Simulation summary

hexagonal Au1 Bi1 Ca1 in P6_3/mmc by PBEsol → ΔHf -0.66 eV atom⁻¹
tetragonal K1 La1 O6 Sn2 in P4/mmm, uniaxial strain ∥ [100]: -2.4% by vdW-DF-cx → strain energy 6.727 meV/atom, uniaxial tensile stress (negative in compression) -6.512 GPa
Sc3FeIn in Pm-3m by r2SCAN-L → density of states within about 0.2 eV of the Fermi energy 0.834 states/eV per atom
LiSe2 in Pa-3 by PBEsol (remark: doubtful: the cell is unstable against strain in DFT) → elastic constant C11 -496.6 GPa, elastic constant C12 292.2 GPa, elastic constant C44 -3.67 GPa
tetragonal Ge1 Pb3 Se4 in I4/mmm by r²SCAN → orientationally averaged effective hole mass (harmonic average) 0.120 m_0, median energy of optical transitions 2.560 eV
GaAlAs2 in P-4m2 by HSE03 → computed minimum vertical band gap 1.825 eV
Zr4C3O in R-3m by r2SCAN+D3(BJ)-ATM → average volume per atom 12.8 A^3/atom
triclinic Al2 Ca2 Mg1 Tl4 in P-1 by PBEsol → unit cell dimension a 4.839 Å, cell parameter along the b axis 6.163 Å, lattice constant c 8.466 Å, ρ_calc 7.288 g/cc, average distance from each atom to its closest neighbor 2.919 Å
C16H10HgN4S4 in C2 by rVV10 → average volume per atom 12.3 A^3/atom [lab value: volume 12.51 Å³/atom (105 K, diffraction)]
trigonal Mg3 Mn3 Se2 Te4 in P3m1 by LDA (remark: doubtful: it includes the strain energy of another functional's geometry) → ΔHf -0.31 eV atom⁻¹
monoclinic Ag7 Ni1 in C2/m by EAM (force field) → average volume per atom 16.5 A^3/atom
triclinic C7H5NO5 in P-1, +1.6% (100) biaxial strain by r2SCAN+rVV10 (remark: doubtful) → CBM effective mass 3.54 m_0
hexagonal Ba1 Cu2 Rh3 in P6/mmm by MACE-MPA-0 (machine-learned potential) → ΔHf -0.03 eV atom⁻¹
orthorhombic Gd3 In1 Mg2 in Cmmm by PBEsol → ρ_calc 6.593 g/cc, average distance from each atom to its closest neighbor 3.240 Å, unit cell dimension a 5.292 Å, cell parameter along the b axis 15.91 Å, lattice constant c 3.800 Å, average Gd-site bond length (first coordination sphere) 3.357 Å
trigonal Bi1 In1 Ni1 Pd3 in P3m1 by OFR2 → ΔHf -0.18 eV atom⁻¹
orthorhombic Au5 Os2 Si1 in Pbam, fixed Fe2Au5Si cell by MS0 → computed band gap 0.00 eV